Simulation summary

| Formula | Space group | Theory | Remark | Calculated E_gap [eV] | expt. |
|---|---|---|---|---|---|
| NaTlCl3 | R3, rhombohedral | HSE06 hybrid DFT | - | 2.79 | - |
| CrMnFeGe | Imm2, orthorhombic | r2SCAN meta-GGA | - | 0.00 | - |
| manganese selenate | Cmcm, orthorhombic | HSE06 hybrid DFT | - | 3.66 | - |
| Co2NiSi2 | Pmma, orthorhombic | r2SCAN meta-GGA | - | 0.00 | - |
| RbSmGeSe4 | P2_12_12_1, orthorhombic | HSE06 hybrid DFT | 4f levels left out | 2.54 | band gap 2.2 eV |
| CaSb3 | P-1 | HSE06 hybrid DFT | - | 0.00 | - |
| CaSn5Se6 | C2/m, monoclinic | HSE06 hybrid DFT | - | 0.39 | - |
| Cu2PuBr8 | C2/m | HSE06 hybrid DFT | - | 1.33 | - |